Calculated properties

Calculations on cubic SrSi2 with DFT-PBEsol yield a Debye temperature from elastic constants of 353.7 K. As measured, it has a Debye temperature of 380 K (polycrystal, from elastic constants, quoted from Hashimoto et al.).
Calculations on LaScSb2O6 (R3m) with DFT-PBE yield a Debye temperature from elastic constants of 242.2 K.
With DFT-PBEsol, we obtain for ZrGeO4 (P4/nbm) (remark: doubtful) a Debye temperature from elastic constants of 513.2 K.
Calculations on In3AlP4 (P-4m2) with DFT (LDA) yield a Debye temperature from elastic constants of 337.1 K.
Calculations on MnGeO4 (Cmmm) with DFT-PBE (remark: not the ground state) yield a Debye temperature from elastic constants of 654.7 K.
Calculations on MgSb2O6 (P-421m) with MACE-MPA-0 (machine-learned potential) yield a Debye temperature from elastic constants of 529.9 K.
With DFT (r2SCAN), we obtain for TiMoN2 (Pmm2) a Debye temperature from elastic constants of 892.3 K.
With DFT (r2SCAN), we obtain for CsCl-type FeRh a Debye temperature from elastic constants of 409.9 K.
Calculations on HfZr3O8 (P2) with DFT-PBE yield a Debye temperature from elastic constants of 472.4 K.
Calculations on ScInO3 (R3c) with DFT-PBE yield a Debye temperature from elastic constants of 501.3 K.
Calculations on Ba2CaTi3O9 (Cmmm) with DFT-PBEsol yield a Debye temperature from elastic constants of 626.8 K.
With DFT-PBEsol, we obtain for YSc2F9 (Cmmm) a Debye temperature from elastic constants of 468.9 K.
With DFT-PBE, we obtain for SnZnTeSe (R3m) a Debye temperature from elastic constants of 195.1 K.
Calculations on Cs3Cl2Br (Immm) with vdW-DF-cx yield a Debye temperature from elastic constants of 127.5 K.
Calculations on Al4P2AsSb (Amm2) with PET-OMat-S (machine-learned potential) yield a Debye temperature from elastic constants of 391.9 K.
Calculations on Sr3Zr2SnO9 (P4/mmm) with DFT-PBE yield a Debye temperature from elastic constants of 548.1 K.
With vdW-DF, we obtain for Sb (Im-3m) a Debye temperature from elastic constants of 149.8 K. Measurements on Sb (rhombohedral, R-3m) find a Debye temperature of 211 K.
Calculations on ScCu2GaO4 (C2/m) with DFT-PBEsol yield a Debye temperature from elastic constants of 446.6 K.
Calculations on YScInN3 (I4mm) with DFT-PBEsol yield a Debye temperature from elastic constants of 592.6 K.
With DFT-PBEsol, we obtain for GaAlP2 (P3m1) a Debye temperature from elastic constants of 465.9 K.
Calculations on Mg2HgSeTe2 (P3m1) with WC yield a Debye temperature from elastic constants of 164.4 K.
Calculations on In2GaSb2As (Imm2) with DFT (LDA) (remark: doubtful) yield a Debye temperature from elastic constants of 226.6 K.
Calculations on Cd6SSe3Te2 (P3m1) with DFT-PBEsol yield a Debye temperature from elastic constants of 226.1 K.
Calculations on rock-salt CrN (Fm-3m) with DFT-PBEsol (remark: not the ground state) yield a Debye temperature from elastic constants of 634.6 K.